IrAsTe in P2₁3, selenium-for-arsenic substitution (SeAs), 1 in every 8 substituted
functional: DFT-r2SCAN
substitution energy: 0.9 eV

(112̄0) corundum-type gallium sesquioxide surface, 7.5-Å-thick slab
functional: HISS
electron affinity: 4.5 eV
experiment: Ga2O3 (C2/m): electron affinity 4 eV

Ca₄BiTe₂Br in Cccm
functional: DFT-HSE06
remark: doubtful: it includes the strain energy of another functional's geometry
enthalpy of formation: -1.6 eV per atom

(100) LaZnRhGe₂ surface in I4̄m2, 4.2-Å-thick slab
functional: DFT-PBEsol
γ_surf: 1.3 J m-2

Ni₆InGaN in F4̄3m
functional: vdW-DF3-opt1
average DOS within approximately ±0.4 eV of the Fermi level: 0.634 states/eV per atom
mixing energy relative to Ni₆In₂N and Ni₆Ga₂N in the Fm3̄m structure: 14.86 meV per atom

NbMo₃S₃Se₅ in Cm, neutral selenium monovacancy (VSe) (site 5 of 5), 24 atoms per supercell
functional: DFT-HSE06
average DOS within approximately ±0.4 eV of the Fermi level: 0.264 states/eV per atom

(112̄0) ScCuOS surface in R3̄m, 3.6-Å-thick slab
functional: DFT-r2SCAN
calculated E_g (direct): 1.504 eV

CsRbSrSe2O8 in R3m
functional: DFT-PBEsol
enthalpy of formation: -1.6 eV per atom

Ca₂MgO₃ in P3̄m1
functional: rigid-ion Morse (force field)
elastic stiffness constant C44: 86.50 GPa
Poisson's ratio (Voigt–Reuss–Hill average): 0.290
v_L (polycrystal): 7.899 km s⁻¹
transverse acoustic velocity v_T in polycrystalline form: 4.293 km s⁻¹
Debye temperature derived from elastic moduli: 618.8 K

TaCo4Al3 in I4/mmm
functional: EAM (force field)
minimum optical phonon frequency ω_min at the Γ point (imaginary modes negative): 62.36 1/cm

U₄Sb₄Bi₃As in I4̄2m
functional: DFT-PBEsol
average DOS within approximately ±0.4 eV of the Fermi level: 2.218 states/eV per atom
spin polarisation near the Fermi level: 75.14 %
largest atomic spin magnetic moment: 1.821 μB
mixing energy relative to USbBi and USbAs in the P4/nmm structure: 18.85 meV per atom

(101̄0) Sc₃Rh₂In₃ surface in P6̄2m, 12.8-Å-thick slab
functional: HISS
remark: doubtful
average DOS within approximately ±0.2 eV of the Fermi level: 0.457 states/eV per atom

Rb₂RuCl₅Br in I4mm
functional: WC
remark: doubtful: it includes the strain energy of another functional's geometry
enthalpy of formation: -1.4 eV per atom

ScNiAl₂, (001)-oriented slab, thickness ≈ 13 Å, Ga substituted for the outermost Al
functional: DFT-HSE06
remark: doubtful: the average over energy may be far from the value at the Fermi level itself, and can even change the other way
average DOS within approximately ±0.2 eV of the Fermi level: 0.380 states/eV per atom

CoNb2Se6 in C2/m
functional: rev-vdW-DF2
mean atomic volume: 21 A^3/atom

(110) TaFe surface in Pm3̄m, 8.6-Å-thick slab
functional: DFT-PBEsol
calculated E_gap: 0.0 eV

(010) Rb₂CaSn₂Se₄ surface in C2/m, 6.2-Å-thick slab
functional: DFT-PBEsol
remark: doubtful: the cell's symmetry or starting geometry may have kept it from a lower structure
calculated E_gap: 1.6 eV

La2Ni2Ga in Cmmm, (100) surface, 3.9 Å film
functional: DFT-HSE06
remark: doubtful
work function φ: 2.5 eV

tungsten diphosphide in Cmc2₁, carbon-for-phosphorus substitution (CP) (5-fold site), C doping level: 4.17%
functional: DFT-PBEsol
average DOS within approximately ±0.4 eV of the Fermi level: 0.202 states/eV per atom

In₄Bi₃SbS₈ in R3̄m
functional: AM05
remark: doubtful: it includes the strain energy of another functional's geometry
mixing energy relative to InBiS₂ and InSbS₂ in the R3̄m structure: -0.789 meV per atom

ordered RuGe₀.₁₂₅Si₀.₈₇₅ in P4/mmm, neutral silicon monovacancy (VSi) (site 1 of 5), 32-atom supercell, elemental reference states
functional: DFT-r2SCAN
formation energy E_f: 1.2 eV

Hf₄Se, (100)-oriented slab, ~8 Å thick
functional: DFT-PBEsol
unit-cell edge length a: 4.119 Å
lattice constant b: 6.077 Å
avg. NN distance r_NN: 2.915 Å
vertical distance between the top and bottom atoms: 6.045 Å

fcc iridium
functional: HSEsol
average DOS within approximately ±0.4 eV of the Fermi level: 0.663 states/eV per atom

ordered MoS₁.₅Te₀.₅ in P2/m, two-dimensional (2D) nanosheet, 1 monolayer
functional: r²SCAN+D3(BJ)+SOC
remark: doubtful
VBM depth below vacuum: 6.2 eV

NbCuAl₂ in P4/mmm, palladium-for-copper substitution (PdCu), 1 in every 8 substituted
functional: DFT-r2SCAN
substitution energy: -0.7 eV

B20 nickel monosilicide, bismuth-for-silicon substitution (BiSi), 1 in every 16 substituted
functional: DFT-r2SCAN
substitution energy: 3.2 eV

Ti2SiAs3 in P-4m2
functional: DFT-PBEsol
average DOS within approximately ±0.4 eV of the Fermi level: 0.332 states/eV per atom

(010) Na₃Sr₂CaSb₂Bi surface in Amm2, 13.9-Å-thick slab
functional: DFT-r2SCAN
VBM depth below vacuum: 2.7 eV

delta-gallium monoselenide, aluminum-for-selenium substitution (AlSe) (site 3 of 4), 1 in every 24 substituted
functional: HSE06+D3(BJ)
remark: doubtful: the cells may be in different spin or electronic states, so their differences needn't come from the stated change
calculated largest spacing between adjacent energy levels near the Fermi level: 0.872 eV
calculated energy of the lowest unoccupied state relative to the highest occupied state: 0.000 eV
net μ_spin per cell: 0.000 μB
largest atomic spin magnetic moment: 0.000 μB
experiment: GaSe (P63mc): band gap 2.3 eV (film, 3 layers, 77 K, scanning tunnelling spectroscopy)

BaSr₃PBr₅ in Imm2
functional: MACE-MPA-0+D3(BJ) (machine-learned potential)
remark: doubtful: the cell and its end members may not have kept one structure
mixing energy relative to Sr₄PBr₅ and Ba₄PBr₅ in the C2/m structure: -12.07 meV per atom

(010) GaAlAsSb surface in Cm, 13.3-Å-thick slab
functional: HSE03
average DOS within approximately ±0.2 eV of the Fermi level: 0.297 states/eV per atom

In₃Se₂S₂ in R3m, neutral indium monovacancy (VIn) (site 2 of 4), 28-atom supercell, elemental reference states
functional: SevenNet-0 (machine-learned potential)
formation energy E_f: 1.5 eV